## Pd2B (Pnnm, orthorhombic), (110) surface plane, 13.8 Å thick film
HSE06 results
computed band gap: 0.00 eV

## CaCu2O3 (Pmmn), Sc substituting for Ca, 1 in 8
r2SCAN results
lattice constant a: 4.150 Å
lattice constant b: 9.852 Å
lattice constant c: 3.528 Å
mean distance from the doped site to its 6 nearest neighbours: 2.147 Å
change in volume per atom: -1.534 %

## Pd4Ru3 (C2/m, monoclinic)
HSE06 results
density of states within about 0.4 eV of the Fermi level: 0.868 states/eV per atom

## Bi6Ca8Sr (R-3, rhombohedral), (10-11) surface plane, 14.8 Å thick film
PET-OMAD-S (machine-learned potential) results
surface energy: 0.58 J/m²

## ZrHf3S2Se6 (Cm, monoclinic), neutral S vacancy (next to 2 Hf and 1 Zr), 36-atom cell, chemical potentials of the pure elements
PET-OMat-S+D3(BJ) (machine-learned potential) results
formation energy: 3.42 eV

## Ga4MgO7 (C2/c, monoclinic)
r²SCAN-L results
computed widest gap near the Fermi level: 2.925 eV
computed gap between filled and empty levels: 2.925 eV

## In2PtSc (I4/mmm, tetragonal), (100) surface plane, 9.0 Å thick film
HSE06 results
remark: doubtful
density of states within about 0.2 eV of the Fermi level: 0.402 states/eV per atom

## Ti4C2AsSe (P-6m2, hexagonal), neutral Ti vacancy (site 2 of 2), 32-atom cell, chemical potentials of the pure elements
r2SCAN results
formation energy: 5.12 eV

## Ga5NAs4 (Imm2, orthorhombic), (100) surface plane, 7.7 Å thick film
PBEsol results
ionization potential: 5.25 eV

## Ag5PdBa6 (Cmmm, orthorhombic), (010) surface plane, 16.7 Å thick film
HISS results
work function: 2.33 eV

## HgI2 (mercuric iodide), neutral I vacancy (site 1 of 3) in a sheet, mercury-rich, 24 atoms/cell
SG4 results
remark: doubtful: it includes the strain energy of another functional's geometry
formation energy: 1.24 eV

## Pb5S2Se3 (Immm, orthorhombic), (001) surface plane, 10.6 Å thick film
HSE06 results
surface energy: 0.49 J/m²

## Hf2N (P-3m1), (11-20) surface, 14.4 Å film
r2SCAN results
density of states within about 0.2 eV of the Fermi level: 0.613 states/eV per atom

## Fe3V (Fmmm, orthorhombic)
r2SCAN results
remark: doubtful
density: 7.445 g/cm³
mean distance to the nearest neighbour: 2.440 Å
mean distance from Fe to its 12 nearest neighbours: 2.597 Å

## UPTe (I4/mmm)
PBEsol+SOC results
remark: doubtful
density of states within about 0.2 eV of the Fermi level: 1.808 states/eV per atom
largest spin moment on one atom: 0.985 μB
largest orbital moment on one atom, in size: 1.491 μB
measured: ordered moment = 1.44 μB (for U, at liquid helium temperature, by neutron diffraction)

## Pb7SeTe6 (I4/mmm, tetragonal), neutral Pb-on-Te antisite defect (site 2 of 3), supercell size: 28 atoms
r²SCAN+rVV10 results
computed gap between filled and empty levels: 0.000 eV

## Al5GaP3Sb3 (Pmm2, orthorhombic)
PBEsol results
bulk modulus: 66 GPa

## Zn3MgCa2 (P63/mmc, hexagonal), Cd at the Mg position, 1 out of 6
r2SCAN results
lattice constant a: 5.711 Å
lattice constant c: 9.105 Å
mean distance from the doped site to its 6 nearest neighbours: 2.855 Å
change in volume per atom: -0.510 %

## SnZn8Sr4GeSi6 (I-42m, tetragonal)
r2SCAN results
formation energy: -0.33 eV per atom

## Zn6Cu5Pd (Cmmm, orthorhombic), neutral Zn vacancy (next to 6 Cu, 2 Pd and 4 Zn), supercell size: 36 atoms
HSE06 results
density of states within about 0.4 eV of the Fermi level: 0.239 states/eV per atom

## ZnPd5P (P4/mmm, tetragonal), Cl at the P position, 1 out of 4
r2SCAN results
density of states within about 0.4 eV of the Fermi level: 0.370 states/eV per atom

## AlInNi6 (P4/mmm, tetragonal)
BEEF-vdW results
net magnetic moment: 0.17 μB per atom

## Cu4PdTa (F-43m, cubic), neutral Pd-on-Ta antisite defect, supercell size: 24 atoms
HSE12s results
density of states within about 0.4 eV of the Fermi level: 0.318 states/eV per atom

## Al2TaTi4C3 (R3m, rhombohedral), B at the C position (site 3 of 3), 1 out of 12
r2SCAN results
density of states within about 0.4 eV of the Fermi level: 0.340 states/eV per atom

## RuCu2Al6 (P-3m1)
PBEsol results
bulk modulus: 108 GPa

## Ti2CeO6 (P-31m, trigonal), (11-20) surface plane, 7.6 Å thick film
HSE12 results
ionization potential: 8.09 eV

## MnRb2I6 (Fm-3m, cubic), neutral I vacancy, 36-atom cell, chemical potentials of the pure elements
PET-OMat-S (machine-learned potential) results
formation energy: 0.10 eV

## InBi (indium bismuthide) (I4/m, tetragonal), (110) surface plane, 8.5 Å thick film
r2SCAN results
computed band gap: 0.00 eV

## Al4Ni2RhIr (P4/mmm, tetragonal), (110) surface plane, 6.2 Å thick film
PET-OMat-S (machine-learned potential) results
surface energy: 1.62 J/m²

## Fe2CuInSe4 (I-42m, tetragonal), neutral Fe vacancy, supercell size: 32 atoms
r²SCAN+rVV10 results
net spin moment of the cell: 5.987 μB
largest spin moment on one atom: 3.632 μB

## InBP2 (P3m1, trigonal), Ga at the In position (site 1 of 2), 1 out of 8
WC results
remark: doubtful: it includes the strain energy of another functional's geometry
substitution energy: -1.14 eV

## Mo2NbSe6 (Cm, monoclinic), 2D slab, 2 monolayers
LDA results
work function: 5.77 eV